First-principles data

[PET-OMAD-S (machine-learned potential)] hexagonal Ti₄InC₂As (P6̄m2) (remark: without LO-TO splitting): ω_max(Γ) = 624 cm-1
[GGA-PBEsol] trigonal MgPt₃In₂ (P3̄m1) (remark: without LO-TO splitting): ω_max(Γ) = 253 cm-1
[PET-OMat-S (machine-learned potential)] Na2Mg2AsSb (P4mm) (remark: without LO-TO splitting): ω_max(Γ) = 284 cm-1
[AM05] L10 FePt (P4/mmm), +3% uniaxial strain along [100] (remark: without LO-TO splitting): ω_max(Γ) = 233 cm-1
[r²SCAN] orthorhombic WCoCu (Imm2), using the WCoPt cell parameters (remark: without LO-TO splitting): ω_max(Γ) = 207 cm-1
[GGA-PBEsol] tetragonal Cs₂SiCl₅Br (I4mm), using the Cs₂GeCl₅Br cell parameters (remark: without LO-TO splitting): ω_max(Γ) = 409 cm-1
[GGA-PBEsol] orthorhombic molybdenum diphosphide (Cmc2₁), -1.5% strain applied along the [100] axis (remark: without LO-TO splitting): ω_max(Γ) = 529 cm-1
[PET-OMat-S (machine-learned potential)] Ru6ZnSi (P4/mmm), on the lattice of Fe6ZnSi (remark: doubtful: it relaxed to a cell whose proportions differ from the given one's by over 8%; without LO-TO splitting): ω_max(Γ) = 414 cm-1
[r²SCAN] trigonal GePb₂Te₃ (P3̄m1) (remark: without LO-TO splitting): ω_max(Γ) = 139 cm-1
[r²SCAN] L12 MnNi₃ (Pm3̄m), [110] axis strained by +2%, remaining dimensions unchanged (remark: without LO-TO splitting): ω_max(Γ) = 289 cm-1
[GGA-PBEsol] tetragonal LaLuZrGa₂ (I4̄m2) (remark: without LO-TO splitting): ω_max(Γ) = 218 cm-1
[r²SCAN] monoclinic NbV₂Mo₃ (C2/m) (remark: without LO-TO splitting): ω_max(Γ) = 273 cm-1
[GGA-PBEsol] monoclinic Sr₂HgO₂Br₂ (C2/m) (remark: without LO-TO splitting): ω_max(Γ) = 590 cm-1
[r²SCAN] rhombohedral NaBi₂TaO₆ (R3), (101̄0)-plane biaxial strain: +3%, cell clamped out of plane (remark: without LO-TO splitting): ω_max(Γ) = 718 cm-1
[GGA-PBEsol] cubic CaPdF₆ (Fm3̄m), (111)-plane biaxial strain: +3%, cell clamped out of plane (remark: without LO-TO splitting): ω_max(Γ) = 582 cm-1
[LDA] rhombohedral KHCl₂ (R3̄m) (remark: without LO-TO splitting): ω_max(Γ) = 1065 cm-1
[GGA-PBEsol] hexagonal Sc₂GeO (P6₃/mmc) (remark: without LO-TO splitting): ω_max(Γ) = 433 cm-1
[GGA-PBEsol] BaNiRhP2 (I-4m2) (remark: without LO-TO splitting): ω_max(Γ) = 366 cm-1
[SevenNet-l3i5 (machine-learned potential)] rhombohedral Lu₂Y₂GaN₅ (R3̄m) (remark: without LO-TO splitting): ω_max(Γ) = 601 cm-1
[PET-OMat-S (machine-learned potential)] tetragonal WPt₂Cu (P4/mmm) (remark: without LO-TO splitting): ω_max(Γ) = 199 cm-1
[PET-MAD-S 1.6 (machine-learned potential)] Sn5Ge3Si2 (Cm) (remark: without LO-TO splitting): ω_max(Γ) = 350 cm-1
[HSE] L12 NbZn₃ (remark: without LO-TO splitting): ω_max(Γ) = 244 cm-1
[HSE] cubic Mg₂Ag₆B (Fm3̄m) (remark: without LO-TO splitting): ω_max(Γ) = 480 cm-1
[GFN1-xTB (tight binding)] trigonal WMoS₃Se (P3m1) (remark: doubtful: it relaxed to a cell whose proportions differ from the given one's by over 8%; without LO-TO splitting): ω_max(Γ) = 421 cm-1
[GGA-PBEsol] monoclinic Li₂HgSiS₂Se₂ (C2) (remark: without LO-TO splitting): ω_max(Γ) = 513 cm-1
[GGA-PBEsol] hexagonal AlB₂N₃ (P6₃mc), pressurized to 8 GPa (remark: without LO-TO splitting): ω_max(Γ) = 1265 cm-1
[GGA-PBEsol] cubic TiPtZnIn (F4̄3m) (remark: without LO-TO splitting): ω_max(Γ) = 184 cm-1
[HSE] rhombohedral Ba₂IrCu (R3m) (remark: without LO-TO splitting): ω_max(Γ) = 178 cm-1
[GGA-PBEsol] rhombohedral MgCd₅S₆ (R3), using the MgCd₅Se₆ cell parameters (remark: without LO-TO splitting): ω_max(Γ) = 250 cm-1
[HSE] InCuSe2 (R-3m) (remark: without LO-TO splitting): ω_max(Γ) = 305 cm-1 [measured: InCuSe2 (I-42d): highest zone-centre phonon 212 cm⁻¹ (unpolarised far-infrared reflectivity)]
[r²SCAN] tetragonal RbNa₂CuS₂ (I4/mmm) (remark: without LO-TO splitting): ω_max(Γ) = 428 cm-1
[PET-OMat-S (machine-learned potential)] orthorhombic InGa₅PBi₅ (Pmm2) (remark: without LO-TO splitting): ω_max(Γ) = 253 cm-1